Simulation summary

Q: What does GGA-PBEsol give for fluorite-type strontium chloride [No. 225] ((001) biaxial strain, ε = +3%)?
A: The volume is 28.6 Å³/atom.
Measurements on unstrained SrCl2 (Fm-3m) find a volume of 28.30 Å³/atom (diffraction).